DFT results

Al3S4 (space group Fd-3m) by PET-MAD-S 1.6 (machine-learned potential) → shear modulus (VRH average) 35.26 GPa, Young's modulus (Voigt–Reuss–Hill average) 92.62 GPa, second-order elastic constant C11 114.7 GPa, second-order elastic constant C12 66.66 GPa, second-order elastic constant C44 45.60 GPa, Poisson's ratio (Hill) 0.313
ScInO3 (space group R3c), -0.75% biaxial strain in the (10-10) plane by PBEsol → strain energy 1.234 meV/atom, mean in-plane stress (negative in compression) -1.900 GPa
CdGaS2Cl (space group P2/m) by r2SCAN → effective mass of electrons 0.23 m0
TiIn2Bi2As (space group P-6m2), pressure: 1 GPa by PET-OMat-S (machine-learned potential) → mean atomic volume 34 Å3/atom
HfZr2TiO8 (space group I-4), +1% uniaxial strain along [001] by revTPSS → calculated Eg 3.5 eV
Li3GaO3 (space group R32) by PBEsol → mean atomic volume 14 Å3/atom
perovskite CsCaCl3, biaxially strained by +1.5% in the (110) plane by PET-MAD-S 1.6+D3(BJ) (machine-learned potential) → mean atomic volume 32 Å3/atom
HfGe3O8 (space group P2/m), in the unit cell of HfTi3O8 by PBEsol+U → calculated Eg^dir 0.468 eV
ordered PbSe0.5Te0.5 (space group R-3m), biaxially strained by -0.5% in the (0001) plane by PET-OMat-S (machine-learned potential) → lowest optical phonon frequency at Γ (imaginary shown as negative) 19.83 cm-1
Au2BiAsO8 (space group C2) by SCAN → directionally averaged hole effective mass (harmonic mean) 4.059 m0
Hf2Ta2TiSe10 (space group P3m1) by RPBE → density of states within about 0.4 eV of the Fermi energy 0.341 states/eV per atom
Bi2ScAlO6 (space group R3) by SevenNet-l3i5 (machine-learned potential) → shear modulus (VRH average) 54.98 GPa, Young's modulus (Voigt–Reuss–Hill average) 140.8 GPa, second-order elastic constant C11 220.0 GPa, second-order elastic constant C12 106.3 GPa, second-order elastic constant C13 47.13 GPa, second-order elastic constant C33 155.8 GPa
ordered Sn0.5Ge0.5Te (space group C2) by MACE-MPA-0 (machine-learned potential) → E_form -0.2 eV per atom
SrZnO2 (space group P4/mmm) by r2SCAN (remark: doubtful) → directionally averaged hole effective mass (harmonic mean) 1.090 m0
Pb3ZrTi2O9 (space group Pmm2) by HSE06 → calculated Eg 3.4 eV
CoPd (space group P-6m2) by PBEsol → density of states within about 0.2 eV of the Fermi energy 1.003 states/eV per atom, mean carrier speed at the Fermi energy 3.400 10⁵ m/s, near-EF spin polarization -72.90 %
PbGe7 (space group Pmm2) by MACE-MPA-0 (machine-learned potential) → shear modulus (VRH average) 29.29 GPa, Young's modulus (Voigt–Reuss–Hill average) 75.60 GPa
Tl2As2SnS6 (space group P-3) by SevenNet-0 (machine-learned potential) → mean atomic volume 27 Å3/atom [experiment: volume 25.17 Å³/atom (diffraction)]
AlP (space group P6_3/mmc) by HSE06 → calculated Eg 1.6 eV [experiment: AlP (F-43m): band gap 2.45 eV (300 K)]
ordered W0.5Mo0.5Te2 (space group P-6m2), biaxially strained by +0.8% in the (0001) plane by GLLB-SC → calculated Eg 1.1 eV
ordered Si0.5Ge0.5 (space group R-3m) by PET-OMat-S (machine-learned potential) (remark: without LO-TO splitting) → highest phonon wavenumber at q = 0 (without LO–TO splitting) 458 cm-1 [experiment: Si0.5Ge0.5 (diamond-type random alloy, Fd-3m): highest zone-centre phonon 490 cm⁻¹ (film, 300 K, Raman scattering)]
HfSeTe, sheet, under an in-plane biaxial strain of +3% by PW91 (remark: doubtful: the gap is so narrow that the bands may be crossed or inverted) → calculated Eg^dir 0.777 eV
Ag2CdPb (space group Pmm2) by PBE → lowest optical phonon frequency at Γ (imaginary shown as negative) 47.17 cm-1
LiMnAsO4 (space group Pnma) by PBE+U → mean atomic volume 12 Å3/atom
Sn2HfGeN4 (space group Cm), under +2.4% shear between [100] and [010] by PBE → ⟨dNN⟩ 1.998 Å, shortest bond length from Sn to its first coordination sphere 2.233 Å, maximum distance from Sn to its first-shell neighbors 2.304 Å
TiTaNi2Si4 (space group P2/m) by PBEsol (remark: doubtful: it includes the strain energy of another functional's geometry) → E_form -0.5 eV per atom
polydymite (Ni3S4) by r2SCAN → mean atomic volume 15 Å3/atom [experiment: volume 15.10 Å³/atom (diffraction)]
WC-type HfN by LDA → density of states within about 0.2 eV of the Fermi energy 0.745 states/eV per atom
LiCdCoF6 (space group C2/c) by PBE+U → maximum atom-resolved spin moment 3.270 Bohr magnetons
MoVW2Se8 (space group P2/m) by rev-vdW-DF2 → density of states within about 0.4 eV of the Fermi energy 0.467 states/eV per atom
CuP2 (space group P2_1/c) by PBE → calculated Eg^dir 0.870 eV
CsNiSO4 (space group Pnma) by PBE+U → E_form -1.7 eV per atom